Simulation summary

wurtzite gallium phosphide in P6_3mc; LDA; shear modulus (Hill average) 55.83 GPa; Young's modulus (Hill average) 138.7 GPa; elastic constant C11 171.3 GPa; elastic constant C12 56.66 GPa; elastic constant C13 37.61 GPa [lab value: GaP (F-43m): shear modulus 56.5 GPa, Young's modulus 140 GPa]
PdAuAgSn in R-3m; MACE-MPA-0 (machine-learned potential); lowest optical phonon at the zone centre (negative if imaginary) 26.90 cm⁻¹
fcc nickel, spin-polarized, FM; GGA-PBEsol; volume 10.4 Å³/atom [lab value: Ni (Fm-3m): volume 10.94 Å³/atom (293 K, diffraction)]
Hf2GeSiO8 in I-4m2; LAK; electron effective mass 0.57 m_e
In2ScAlN4 in Cm, +1% strain applied along the [100] axis; WC; electron effective mass 0.18 m_e
YScO3 in Pnma; GGA-PBE; density 4.825 g/cm³; mean distance to the nearest neighbour 2.132 Å; lattice constant a 5.741 Å; lattice constant b 7.995 Å; lattice constant c 5.454 Å; mean distance from the Y site to its 8 nearest neighbours 2.500 Å [lab value: density 4.931 g/cm³ (perovskite, from unit-cell volume)]
trivanadium tetrasulfide (V3S4) in C2/m, nonmagnetic calculation; r²SCAN+rVV10; calculated band gap 0.00 eV
InGa2Al3As6 in Pm, [010]–[001] shear strain: +1.5%; GGA-PBEsol; calculated band gap 0.72 eV
PtNiGeSi in Pm; SevenNet-l3i5 (machine-learned potential); volume 14.5 Å³/atom
MnCo3 in P4/mmm, +1% (001) biaxial strain; GGA-PBEsol; volume 11.1 Å³/atom
BiSb3Te6, sheet, +0.5% biaxial strain in its plane; PBE+D3(BJ); ionization potential 5.13 eV
Pd4Ni3 in R-3m, nonmagnetic calculation; PW91 (remark: doubtful); density of states within about 0.4 eV of the Fermi level 1.889 states/eV per atom
Mg4GeSiO8 in F-43m; GGA-PBEsol (remark: without LO-TO splitting); highest zone-center phonon 780 cm-1
Zr18Co5Sn4 in Pm; GGA-PBE; lattice constant a 7.966 Å; lattice constant b 3.394 Å; lattice constant c 21.03 Å; β of the conventional cell 100.9 °
TiMoCN in P3m1, constrained to the ZrMoCN lattice; r²SCAN; density of states within about 0.2 eV of the Fermi level 0.852 states/eV per atom; mean Fermi velocity 2.606 10⁵ m/s
Ba2ScNbO6 in P4/mmm; GGA-PBE; formation energy -3.07 eV/atom
Rb3ErV2O8 in P-3m1; PBE+U; formation energy -2.73 eV/atom
InScO3 in P6_3/mmc; GGA-PBEsol; lowest optical phonon at the zone centre (negative if imaginary) 69.32 cm⁻¹; mean electronic relative permittivity 4.681; long-wavelength refractive index (mean over directions) 2.163; birefringence (extraordinary less ordinary index) -0.014
Cd5HgS3Te3 in P3m1, +2% biaxial strain parallel to (11-20), zero out-of-plane strain; r²SCAN; energy relative to the unstrained cell 6.789 meV/atom; mean in-plane stress, positive in tension 1.941 GPa
K2CuPCl6 in Fm-3m; GGA-PBEsol (remark: doubtful: the gap is so narrow that the bands may be crossed or inverted); calculated band gap 0.13 eV
MgNiGa4 in I4/mcm; GGA-PBE; lattice constant a 6.266 Å; lattice constant c 10.38 Å
Nb2Co3Ge in P6_3/mmc; GGA-PBE; volume 13.3 Å³/atom
layered perovskite distrontium ruthenate, +1% strain applied along the [100] axis; GGA-PBE; lattice constant c 12.90 Å; density 5.784 g/cm³; mean distance to the nearest neighbour 2.131 Å; shortest distance from Sr to its first shell of neighbours 2.451 Å; longest distance from Sr to its first shell of neighbours 2.759 Å; mean transverse strain -0.315 % [lab value: unstrained Sr2RuO4 (K2NiF4 type, I4/mmm): a = 3.875, c = 12.728 Å, density 5.911 g/cm³]
ZrSiO4 in F-43m; GGA-PBEsol (remark: without LO-TO splitting); highest zone-center phonon 1049 cm-1 [lab value: ZrSiO4 (zircon, tetragonal, I41/amd): highest zone-centre phonon 1008 cm⁻¹ (Raman spectroscopy)]
SnGe2Si3N8 in Pm; GGA-PBEsol; shear modulus (Hill average) 76.91 GPa; Young's modulus (Hill average) 197.9 GPa; Poisson's ratio (Hill average) 0.286; Vickers hardness (empirical estimate) 11.61 GPa; longitudinal speed of sound in a polycrystal 7.504 km/s
MgZnO2 in R-3m, -3% biaxial strain in the (0001) plane; GGA-PBEsol (remark: without LO-TO splitting); highest zone-center phonon 564 cm-1
CsGeBr2I in Amm2; r²SCAN; formation energy -1.26 eV/atom
CdSc2S4 in Ama2; GGA-PBE; electron effective mass 1.21 m_e
high quartz (silica); GGA-PBEsol; energy relative to the P1 structure -28.70 meV/atom
copper iron selenide (CuFeSe2) in R-3m, input structure in space group C2/m; r²SCAN; density of states within about 0.2 eV of the Fermi level 0.537 states/eV per atom; mean Fermi velocity 4.378 10⁵ m/s; spin polarisation near the Fermi level -17.12 %; largest spin moment on one atom 3.060 μB
tellurium (Te) in Pm-3m; GGA-PBEsol; bulk modulus 59 GPa [lab value: Te (P3121): bulk modulus 23 GPa (298 K)]
Pb8C7Ge in P3m1, external pressure of 2 GPa; rev-vdW-DF2; lattice constant a 3.752 Å; lattice constant c 25.94 Å; density 9.525 g/cm³; mean distance to the nearest neighbour 2.323 Å; shortest distance from Ge to its first shell of neighbours 2.761 Å; longest distance from Ge to its first shell of neighbours 2.844 Å